Computed values

At the r²SCAN level, Fe2Pd8Ge (iron palladium germanide) (C2/m) shows a volume of 14.6 Å³ per atom. At the r2SCAN+rVV10 level, K2CeHgS4 (potassium cerium mercury sulfide) (P2/m) shows a volume of 25.9 Å³ per atom. At the r²SCAN level, intermetallic Ti2CuAu (P4/mmm) shows a sizes of spin moments (with spin-orbit coupling, Ti) of 0.75 μB. According to HSE, C18H24CdN10O6 (P-1) has a calculated band gap of 4.65 eV. At the r²SCAN level, AuCu3-type YSn3 shows a formation energy of -0.40 eV per atom. In the lab, it shows a formation enthalpy of -0.5421 eV/atom (calorimetry). According to r²SCAN, intermetallic YMg2Pd4Sn (R-3m) has a field gradient Vzz (Sn) of -4.35 ×10²¹ V/m² and a field gradient's asymmetry (Sn) of 0.00. According to r2SCAN+rVV10 shifted to the HSE06 gap, CsYS4 (cesium yttrium sulfide) (P4/nbm) has a refractive index at long wavelengths of 2.31, an electronic permittivity of 5.35, a refractive index at 589 nm of 2.43, a birefringence at long wavelengths of 0.281, a birefringence at 589 nm of 0.329 and an onset of direct absorption at 1 per μm of 3.22 eV. According to r²SCAN, intermetallic Y2RuZn4 (P4/nmm) has a bulk modulus of 99 GPa. According to r2SCAN shifted to the HSE06 gap + spin-orbit coupling, PbLu2Se4 (Pnma) has a refractive index at 589 nm (along a) of 3.29, a refractive index at 589 nm (along b) of 3.28 and a refractive index at 589 nm (along c) of 3.31. According to r2SCAN+rVV10, Y8BTe4S3 (R-3m) has an absorption of a small sphere in water (400 to 700 nm) of 20 μm²/μm³ and an absorption of a small sphere in water (700 to 1350 nm) of 10 μm²/μm³. At the r²SCAN level, BaTiO3 (C2221) shows a gap slope with pressure of -33.8 meV/GPa, a calculated gap slope with log volume of 4.10 eV, a calculated least direct gap slope with log volume of 4.10 eV and a hydrostatic bulk modulus of 121 GPa. Measurements on BaTiO3 (P4mm) find a bulk modulus of 162 GPa. According to r²SCAN, Zr3Zn4Se (zirconium zinc selenide) (I4/mcm) has an electrons per atom (filled shells, Zr 4d) of 3.6, a band centre from the Fermi level (filled shells, Zr 4d) of -2.20 eV, an electrons per atom (filled shells, Zn 3d) of 9.9, a band centre from the Fermi level (filled shells, Zn 3d) of -7.46 eV, an electrons per atom (filled shells, Se 4p) of 4.4 and a band centre from the Fermi level (filled shells, Se 4p) of -5.37 eV. According to HSE, Cs2SrPu3O12 (cesium strontium plutonium oxide) (R-3m) has a calculated band gap of 2.73 eV. At the r²SCAN level, CsLaMo2O8 (cesium lanthanum molybdenum oxide) (P-3m1) shows an electron effective mass of 1.80 electron masses. According to r²SCAN, Ta3Mo2 (I4/mmm) has a plasma frequency of 7.04 eV, a rms Fermi velocity of 6.09 ×10⁵ m/s, a resistivity times mean free path of 6.85 ×10⁻¹⁶ Ω m², a lowest plasma frequency of 6.12 eV, a highest plasma frequency of 7.46 eV and a resistivity times mean free path along best axis of 6.01 ×10⁻¹⁶ Ω m². At the r2SCAN+rVV10 level, CuGaBr4 (copper gallium bromide) (P-42c) shows a mean Bader charge (Cu) of 0.55 e, a mean Bader charge (Ga) of 1.38 e and a mean Bader charge (Br) of -0.48 e.